Computed values

According to hybrid DFT (HSE06), Au2CdI4 [P-42m, no. 111] has a calculated bandgap of 1.89 eV. According to DFT (PBEsol), WPt3 [P6_3/mmc, no. 194] (remark: doubtful) has a density of states within about 0.2 eV of the Fermi energy of 0.576 states/eV per atom. According to r2SCAN+rVV10, CaPb2I6 [C2/m, no. 12] has a softest optical mode frequency at q = 0 (negative if unstable) of 17.74 cm^-1. According to GW (G0W0@r2SCAN), Ti3Pt3GeSi2 [Imm2] has a calculated bandgap of 1.39 eV. According to vdW-DF-C09, Ba2ZrPbO6 [Fm-3m] (+0.5% uniaxial strain along [111]) has a calculated bandgap of 1.87 eV. At the rVV10 level, ZrOHI [R-3m, no. 166] (at p = 2 GPa) shows a V/N of 15.8 A^3/atom. At the DFT (PBEsol) level, ScBrI2 [P2_1/m, no. 11] shows a conduction-band effective mass of 0.90 mₑ. At the PBEsol+SOC level, CaAsH [P2_1/m, no. 11] (remark: without LO-TO splitting) shows a top zone-centre optical mode of 1837 cm^-1. According to LAK, Ti8CN [Fm-3m, no. 225] has a heat of formation of -0.53 eV/atom. At the DFT (PBEsol) level, K2N3Br [P4/mbm, no. 127] (remark: without LO-TO splitting) shows a top zone-centre optical mode of 2189 cm^-1. According to hybrid DFT (HSE06), titania [C2/m, no. 12] (remark: without LO-TO splitting) has a top zone-centre optical mode of 823 cm^-1. Experiment gives TiO2 (rutile, P42/mnm) a highest zone-centre phonon of 826 cm⁻¹ (Raman). According to DFT (PBEsol), Heusler NbNi2Sn (remark: without LO-TO splitting) has a top zone-centre optical mode of 188 cm^-1. At the MACE-MPA-0+D3(BJ) (machine-learned potential) level, Hg5S4Te [R3m, no. 160] shows a heat of formation of -0.16 eV/atom. According to AM05, Ti6C3N2 [C2/m, no. 12] has a density of states within about 0.4 eV of the Fermi energy of 0.355 states/eV per atom. According to DFT (PBEsol), Ni2Cu2Al [I4/mmm, no. 139] (under biaxial strain of +2% in the (001) plane, other dimensions fixed) (remark: without LO-TO splitting) has a top zone-centre optical mode of 310 cm^-1. According to optB88-vdW, Hf2ZrVZn2Ga2 [C222] (remark: doubtful: it includes the strain energy of another functional's geometry) has a heat of formation of -0.24 eV/atom. According to rVV10, Sn2ZrTiS4Se4 [C2/m, no. 12] (remark: without LO-TO splitting) has a top zone-centre optical mode of 297 cm^-1. At the DFT (r2SCAN) level, FrAlTe2 [P6_3/mmc, no. 194] (remark: without LO-TO splitting) shows a top zone-centre optical mode of 300 cm^-1. At the DFT (PBEsol) level, beta-lead(IV) oxide (under biaxial strain of -2.4% in the (100) plane) (remark: without LO-TO splitting) shows a top zone-centre optical mode of 617 cm^-1. In experiments on unstrained PbO2 (P42/mnm), the highest zone-centre phonon is 653 cm⁻¹ (Raman). At the DFT (PBEsol) level, Ni4MgIn5Sn2 [P-42m, no. 111] shows a heat of formation of -0.18 eV/atom. At the hybrid DFT (HSE06) level, K2ScF5 [P4/mmm, no. 123] shows a V/N of 19.4 A^3/atom. According to DFT (PBEsol), In4NAs3 [Amm2, no. 38] has a V/N of 24.5 A^3/atom. At the DFT (PBEsol) level, copper(I) nitride [P6_322, no. 182] (remark: without LO-TO splitting) shows a top zone-centre optical mode of 523 cm^-1. As measured, Cu3N (cubic anti-ReO3, Pm-3m) has a highest zone-centre phonon of 629.1 cm⁻¹ (film, FTIR reflectivity and transmissivity). At the DFT (r2SCAN) level, Cs2TiCl4Br2 [C2/m, no. 12] shows a softest optical mode frequency at q = 0 (negative if unstable) of 36.12 cm^-1, an orientationally averaged electronic relative permittivity ε_r,∞ of 3.332 and a long-wavelength index of refraction (isotropic average) of 1.825. At the hybrid DFT (HSE06) level, Ti2W [Cmcm, no. 63] shows a calculated bandgap of 0.00 eV. At the hybrid DFT (HSE06) level, Sn5Se7 [C2/m, no. 12] (remark: doubtful) shows a calculated bandgap of 0.20 eV. At the DFT (PBEsol) level, Sr2Al3Ge [R-3m] (remark: doubtful: two programs disagree under PBEsol) shows a λ_ep of 0.561. At the DFT (r2SCAN) level, Ag5Cu3 [P4/mmm, no. 123] (remark: doubtful: two programs disagree under PBEsol) shows a c lattice constant of 15.14 angstrom and an average distance from the Ag site to its 12 nearest neighbors of 2.802 angstrom. According to SevenNet-0 (machine-learned potential), CuAuMg6Zn4 [Imm2, no. 44] has a G_H of 10.15 GPa, a Young's modulus (Voigt–Reuss–Hill average) of 28.57 GPa, a maximum phonon frequency at Γ (simulation cell) of 261.4 cm^-1, a ν_VRH of 0.407, a polycrystalline longitudinal elastic wave velocity v_l of 3.523 km/s and a transverse sound velocity v_t of the polycrystalline aggregate of 1.392 km/s. At the DFT (r2SCAN) level, Mo2SiGe3 [C2, no. 5] shows a heat of formation of -0.07 eV/atom. At the DFT (r2SCAN) level, PtPd3 [R-3m, no. 166] shows a ρ_calc of 14.24 g/cm3, an average nearest-neighbour interatomic distance of 2.761 angstrom, an a-axis lattice constant of 2.761 angstrom, a c lattice constant of 27.25 angstrom and an average distance from the Pd site to its 12 nearest neighbors of 2.766 angstrom. According to DFT-LDA, NaCl-type tin monoselenide (uniaxial strain ∥ [111]: -4.5%) has a softest optical mode frequency at q = 0 (negative if unstable) of 38.00 cm^-1.